DFT results

DD-r2SCANH run on rhombohedral BiFeO3 (No. 161) finished: calculated maximum bandgap in the neighbourhood of the Fermi energy = 2.842 eV, calculated energy of the lowest unoccupied state relative to the highest occupied state = 2.842 eV, maximum spin magnetic moment on a single atom = 3.987 μ_B; vs experiment: ordered moment = 3.9 μB (for Fe, give or take 0.2, including the spin that spreads onto neighbouring oxygen, at 5 K, by inelastic neutron scattering, on a single crystal)
PBEsol run on Ta2W3, thin (001)-oriented layer, around 8 Å thick, {100} surface in the parent cubic setting, substitutional Nb on the outermost W sites finished: mean nearest-neighbor separation = 2.761 angstrom, vertical height h between the lowest and highest atoms = 6.389 angstrom, substituent–host NN distance in the slab = 2.757 angstrom
PBEsol+DMFT run on Sc5Cu5O13 (No. 1), Zn incorporated on the Cu sublattice (Zn_Cu) (site 5 of 5), on 1 of 10 sublattice sites finished: largest long-lived d-shell local moment in the paramagnetic state = 0.802 μ_B, largest unscreened (instantaneous) d-shell local moment = 0.948 μ_B
CAM-B3LYP run on HfZrTiS3Se3 (No. 146) finished: median photon energy hν for optical transitions = 7.205 eV
AM05 run on Mg4La4N4S3O (No. 8) (remark: doubtful: it includes the strain energy of another functional's geometry) finished: ΔE_mix vs. Pmc21 MgLaNO and Pmc21 MgLaNS = 71.88 meV per atom
r2SCAN+SOC run on VPd6Cu5 (No. 65) finished: N(E) within ~0.4 eV of E_F = 0.570 states/eV per atom
PBEsol run on TiPd2In (No. 194), (11-20) face, 8.7 Å thick finished: vacuum work function = 4.2 eV
HSE06 run on CaLaPd2As2 (No. 164) (remark: doubtful: it includes the strain energy of another functional's geometry) finished: E_f = -1.3 eV/atom
HSE06 run on SrAuBi (No. 186), (11-20) face, 7.2 Å thick finished: calculated minimum direct energy gap = 0.201 eV
SCAN+rVV10 run on TiZn3, thin (0001)-oriented layer, ca. 8 Å thick, outermost zinc exchanged for platinum finished: vacuum work function = 5.0 eV
r2SCAN run on Ca2MgPAs (No. 36) finished: a = 4.221 angstrom, lattice parameter b = 15.95 angstrom, c = 7.294 angstrom, ρ = 2.845 g/cm³, mean nearest-neighbor separation = 2.708 angstrom, mean bond length at the Mg site for 4-fold coordination = 2.627 angstrom
r2SCAN run on LN-type ZnSnO3 finished: E_f = -1.7 eV/atom
LDA run on Sc3Ga2N5 (Immm), (010) surface, 6.7 Å film finished: E_vac − E_VBM = 4.5 eV
HSEsol+SOC run on Ca6SnSiNF (No. 216) finished: median photon energy hν for optical transitions = 2.719 eV
HSE06+D3(BJ) run on HfZrSe3Te (No. 12), neutral Zr-on-Hf antisite (Zr_Hf), 36-atom simulation cell finished: calculated maximum bandgap in the neighbourhood of the Fermi energy = 0.379 eV, calculated energy of the lowest unoccupied state relative to the highest occupied state = 0.379 eV
r2SCAN+rVV10 run on NbPd (No. 123), (110) face, 11.8 Å thick finished: N(E) within ~0.2 eV of E_F = 0.850 states/eV per atom
PBEsol run on BaSrMgS2I2 (No. 107) finished: static dielectric constant = 14
GW (G0W0@r2SCAN) run on H3CdSBr3 (No. 1) finished: calculated electronic band gap = 4.6 eV
HSE06 run on MgZrRhNi (No. 216), neutral Zr-on-Mg antisite (Zr_Mg), supercell size: 32 atoms, reference: pure elements (remark: doubtful: it includes the strain energy of another functional's geometry) finished: formation energy = -0.1 eV
r2SCAN run on Ca2Ni6Cu3Ag (No. 44) finished: N(E) within ~0.4 eV of E_F = 0.936 states/eV per atom, ΔE_mix vs. P6/mmm CaNi3Cu2 and P6/mmm CaNi3Ag2 = 10.19 meV per atom
PET-OMAD-S (machine-learned potential) run on Ti2Pt6Cu3Ag (Cm) finished: VRH shear modulus G = 82.09 GPa, Hill Young's modulus E_H = 217.3 GPa, Γ-point frequency of the computational cell's topmost phonon branch = 246.5 cm-1, ΔE_mix vs. Cmmm TiPt3Ag2 and Cmmm TiPt3Cu2 = 13.48 meV per atom, polycrystalline Poisson's ratio ν (Hill average) = 0.323, polycrystalline longitudinal sound velocity = 4.534 km/s
HSE06 run on RhPdCuIn (F-43m) finished: E_f = -0.5 eV/atom
PBEsol run on ScInO (No. 166), (10-11) face, 11.8 Å thick finished: vacuum work function = 3.5 eV
N12 run on La3Cu4P4O2 (I4/mmm), (101) surface, 7.9 Å film finished: N(E) within ~0.2 eV of E_F = 0.277 states/eV per atom